copper(II) sulfide (CuS) [F-43m]
functional: r2SCAN
mean atomic volume: 17.2 Å^3/atom
experiment: CuS (P63/mmc): volume = 16.82 Å³/atom (55 K, diffraction)

ReNi2Ir2 [C2/m]
functional: r2SCAN
mean atomic volume: 12.8 Å^3/atom